Task: estimate the hybrid DFT (HSE06) result for Cr on the vanadium site in Nb$_{2}$V$_{2}$C$_{3}$ [C2/m, No. 12] (doped with 16.7% chromium).
Answer: N(E) within ~0.4 eV of E$_{F}$ 0.351 states/eV per atom

Task: estimate the DFT (LDA) result for the (110) face of ScZrZn$_{2}$ [Fm$\bar{3}$m, No. 225] (d$_{slab}$ = 4.7 Å) (remark: doubtful).
Answer: N(E) within ~0.2 eV of E$_{F}$ 1.392 states/eV per atom

Q: What does DFT (r2SCAN) give for the (101) face of La$_{3}$Ag$_{2}$Zn [P4/mmm, No. 123] (d$_{slab}$ = 10.6 Å) (remark: doubtful)?
A: The N(E) within ~0.2 eV of E$_{F}$ is 1.038 states/eV per atom.

Q: What does v2-sregTM give for the (001) face of ordered Ta$_{0.8}$Nb$_{0.2}$C [I4/m, No. 87] (d$_{slab}$ = 8.9 Å)?
A: The work function Φ is 3.52 eV.

Task: estimate the DFT (r2SCAN) result for CaZn$_{4}$Ge$_{3}$ [P4/mmm, No. 123].
Answer: a-axis lattice constant 4.316 Å and unit cell dimension c 7.992 Å

Task: estimate the hybrid DFT (HSE06) result for the (11$\bar{2}$0) face of Au$_{2}$InSn [R3m, No. 160] (d$_{slab}$ = 7.9 Å).
Answer: N(E) within ~0.2 eV of E$_{F}$ 0.311 states/eV per atom

Task: estimate the DFT (r2SCAN) result for the (100) face of SrZnGa [Imm2, No. 44] (d$_{slab}$ = 9.2 Å).
Answer: γ$_{surf}$ 0.92 J m⁻²

Task: estimate the DFT-PBEsol result for Pd on the Co site in La$_{6}$IrCo [R$\bar{3}$, No. 148] (1-in-4 replacement).
Answer: N(E) within ~0.4 eV of E$_{F}$ 1.183 states/eV per atom

Task: estimate the PBEsol+SOC result for Si on the Zn site in monoclinic ZnWO$_{4}$ (1-in-4 replacement) (remark: doubtful: the moment doesn't fit the electron count, so bands are partly filled on this k-mesh).
Answer: M$_{tot}$ per cell 1.727 Bohr magnetons, maximum local spin moment 0.567 Bohr magnetons and max. abs. orbital moment on a single atom 0.058 Bohr magnetons

Q: What does hybrid DFT (HSE06) give for FeIr$_{2}$Ni [I$\bar{4}$m2, No. 119]?
A: The total magnetic moment per atom is 1.09 Bohr magnetons per atom.

Task: estimate the r²SCAN+rVV10+SOC result for the (001) face of Ta$_{2}$WC$_{3}$ [I4/mmm, No. 139] (d$_{slab}$ = 19.8 Å).
Answer: computed band-gap energy 0.00 eV

Task: estimate the DFT-PBEsol result for PdNi [P3m1, No. 156].
Answer: longitudinal sound speed in the polycrystalline material 5.360 km/s, isotropic aggregate V$_{S}$ 2.645 km/s and Debye temperature Θ$_{D}$ from the average sound velocity 378.7 K

Q: What does hybrid DFT (HSE06) give for BaMg$_{2}$S$_{3}$ [Immm, No. 71]?
A: The computed minimum direct band gap is 3.321 eV and the hole eff. mass (directional harmonic avg.) is 0.503 m₀.

Q: What does DFT-PBEsol give for the (110) surface of MgPtAs [F-43m] (10.7 Å film)?
A: The γ$_{surf}$ is 0.95 J m⁻².

Task: estimate the DFT-PBEsol result for the (110) surface of TiRuRhAl [F-43m] (8.5 Å film).
Answer: work function Φ 4.56 eV

Task: estimate the TASK result for the (001) face of MoSi$_{2}$ [Pnma, No. 62] (d$_{slab}$ = 8.4 Å).
Answer: N(E) within ~0.2 eV of E$_{F}$ 0.189 states/eV per atom

Task: estimate the OFR2 result for Ru on the Ir site (site 1 of 3) in La$_{2}$Ir$_{4}$InGa$_{3}$ [P$\bar{4}$m2, No. 115] (doped with 25% ruthenium).
Answer: N(E) within ~0.4 eV of E$_{F}$ 0.518 states/eV per atom

Q: What does GFN1-xTB (tight binding) give for In$_{3}$As$_{2}$P [Cmc2$_{1}$, No. 36]?
A: The volume is 27.5 Å^3/atom.

Task: estimate the HSE06+D3 result for a freestanding sheet of Sn$_{2}$TeSe$_{6}$ [C2/m, No. 12] (1-layer slab).
Answer: mean distance to the closest neighbouring atom 2.708 Å, height difference Δz between the highest and lowest atoms 3.251 Å, a-axis lattice constant 3.845 Å and lattice parameter b 19.95 Å

Task: estimate the vdW-DF-cx result for Zn substituting for Rh in Ti2Rh [I4/mmm] (1 in 9).
Answer: N(E) within ~0.4 eV of E$_{F}$ 0.665 states/eV per atom

Q: What does DFT (r2SCAN) give for Cd on the Zn site in Pd$_{8}$Zn$_{2}$P [P4/mmm, No. 123] (1-in-8 replacement)?
A: The a-axis lattice constant is 3.886 Å, the unit cell dimension c is 10.77 Å, the mean distance between the dopant and its 12 nearest neighbours is 2.816 Å and the atomic volume change ΔΩ/Ω$_{0}$ is 0.837 %.

In experiments on Cd2Mn3O8 (C2/m), the volume is 11.22 Å³/atom (diffraction).
Task: estimate the DFT (r2SCAN) result for Cd$_{2}$Mn$_{3}$O$_{8}$ [C2/m, No. 12] (remark: not the ground state).
Answer: volume 11.2 Å^3/atom

Task: estimate the DFT (LDA) result for the (10$\bar{1}$1) face of Ca$_{4}$Pt$_{2}$Pd [R$\bar{3}$m, No. 166] (d$_{slab}$ = 8.3 Å) (remark: doubtful: it includes the strain energy of another functional's geometry).
Answer: γ$_{surf}$ 0.97 J m⁻²

Q: What does SevenNet-l3i5 (machine-learned potential) give for MoCo$_{3}$Ni$_{4}$ [I4/mmm, No. 139] (remark: without LO-TO splitting)?
A: The highest optical phonon frequency at Γ is 301 1/cm.

Q: What does DFT (r2SCAN) give for Al5InGa6O18 [P1]?
A: The volume is 13.2 Å^3/atom.

Task: estimate the HISS result for a neutral vacant Te site (site 3 of 3) in Pb$_{6}$SnSe$_{4}$Te$_{3}$ [Cm, No. 8] (periodic cell with 42 atoms).
Answer: computed width of the largest electronic gap close to E$_{F}$ 0.383 eV and computed E$_{gap}$ (HOMO-LUMO) 0.383 eV

Task: estimate the DFT (r2SCAN) result for the (100) face of BeGeN$_{2}$ [Pna2$_{1}$, No. 33] (d$_{slab}$ = 7.7 Å).
Answer: electron affinity (EA) 3.98 eV

Q: What does DFT (r2SCAN) give for Ru on the Fe site (site 1 of 3) in Fe$_{5}$Ga$_{3}$ [Cmmm, No. 65] (doped with 10% ruthenium)?
A: The a-axis lattice constant is 7.457 Å, the lattice parameter b is 7.589 Å, the unit cell dimension c is 3.632 Å, the mean distance between the dopant and its 12 nearest neighbours is 2.633 Å and the atomic volume change ΔΩ/Ω$_{0}$ is 1.310 %.

Q: What does DFT (r2SCAN) give for CaCuIn2 [Cmcm]?
A: The N(E) within ~0.4 eV of E$_{F}$ is 0.306 states/eV per atom.

Q: What does DFT (r2SCAN) give for the (010) face of Ti$_{2}$Te$_{3}$ [C2/m, No. 12] (d$_{slab}$ = 7.5 Å)?
A: The mean distance to the closest neighbouring atom is 2.652 Å, the separation of the film's two opposite outermost atomic planes is 6.829 Å and the smallest interatomic separation is 2.601 Å.

Task: estimate the DFT (r2SCAN) result for Ti$_{2}$NAs [R3m, No. 160].
Answer: N(E) within ~0.2 eV of E$_{F}$ 0.186 states/eV per atom and avg. Fermi velocity v$_{F}$ 3.886 10⁵ m/s

Task: estimate the DFT (r2SCAN) result for CoNiAs [Pnma, No. 62].
Answer: N(E) within ~0.4 eV of E$_{F}$ 0.594 states/eV per atom